* Hf4TiSSe9 (Cm, No. 8), nanosheet, 2-layer slab: HSE06+D3 calculated E_g 0.96 eV
* ferroelectric orthorhombic HfO2: DFT (PBEsol) volume per atom 11.0 Å³/atom; vs measured: HfO2 (P21/c): volume = 11.53 Å³/atom (diffraction)
* Mo5WGe6Si6 (Amm2, No. 38): hybrid DFT (HSE06) D(E) averaged from about 0.4 eV below to about 0.4 eV above E_F 0.079 states/eV per atom
* Hf2Co2Zn, slab cut parallel to the (010) plane, around 10 Å in thickness, indices relative to the ordered structure's axes: DFT (r2SCAN) electron work function 4.12 eV
* Zr4NbC5 (R-3m): DFT (PBEsol) elastic stiffness constant C33 472.9 GPa, elastic stiffness constant C44 196.7 GPa, Poisson's ratio (Voigt–Reuss–Hill average) 0.209
* HfTi5C2N4 (Pmm2), Mn substituting for Ti (site 5 of 5), 1 in 20: r2SCAN+rVV10 D(E) averaged from about 0.4 eV below to about 0.4 eV above E_F 0.324 states/eV per atom, spin polarisation of the electronic states near the Fermi level -1.46 %, net spin magnetic moment per cell 4.351 μ_B, largest on-site spin moment 3.999 μ_B
* Fe5Co3PtNi (P4mm): PET-OMat-S (machine-learned potential) elastic stiffness constant C44 111.8 GPa, Poisson's ratio (Voigt–Reuss–Hill average) 0.328, longitudinal acoustic velocity (polycrystalline average) 5.221 km s⁻¹, transverse acoustic velocity v_T in polycrystalline form 2.642 km s⁻¹, Debye temperature from elastic constants 385.4 K
* YSc5InN7 (Cm, No. 8), substitutional C on the N site (C_N) (site 3 of 7), 1 of 28 replaced: DFT (r2SCAN) (remark: doubtful: the moment doesn't fit the electron count, so bands are partly filled on this k-mesh) net spin magnetic moment per cell 0.667 μ_B, largest on-site spin moment 0.230 μ_B
* MgBe2Te3 (Cc), (010) surface, 18.9 Å film: hybrid DFT (HSE06) surface formation energy 0.38 J/m²
* Fe4Pt3Pd2(100) surface (C2/m, No. 12), t_film = 8.0 Å: hybrid DFT (HSE06) calculated E_g 0.00 eV
* Ac2NOCl (P3m1), neutral N vacancy, 30-atom cell: DFT (r2SCAN) average nearest-neighbor outward relaxation at the defect site 0.096 angstrom, greatest distance moved by any host atom 0.115 angstrom
* Mg5Rh6Te (Cmmm): DFT (PBEsol) K_0 140 GPa
* Fe3In (P6_3/mmc, No. 194), neutral vacancy on the In sublattice (V_In), periodic cell with 24 atoms: DFT (PBEsol) D(E) averaged from about 0.4 eV below to about 0.4 eV above E_F 0.768 states/eV per atom, spin polarisation of the electronic states near the Fermi level -25.72 %, net spin magnetic moment per cell 42.15 μ_B, largest on-site spin moment 2.421 μ_B
* ZnTe (P6422), Mo substituting for Zn, 1 in 12: DFT (r2SCAN) unit-cell parameter a 4.230 angstrom, lattice constant c 9.839 angstrom, average distance from the dopant site to its 4 nearest neighbors 2.835 angstrom, volumetric strain based on volume per atom -1.323 %
* ZrTa2Ir2Ga2(10-11) surface (R-3m, No. 166), t_film = 3.7 Å: DFT (r2SCAN) mean nearest-neighbour (NN) spacing 2.587 angstrom, slab thickness between the outermost nuclei 2.720 angstrom, smallest interatomic separation 2.530 angstrom
* TiW2Mn(110) surface (F-43m, No. 216), t_film = 8.6 Å: DFT (r2SCAN) (remark: doubtful) D(E) averaged from about 0.2 eV below to about 0.2 eV above E_F 0.827 states/eV per atom, spin polarisation of the electronic states near the Fermi level -14.76 %, largest on-site spin moment 3.577 μ_B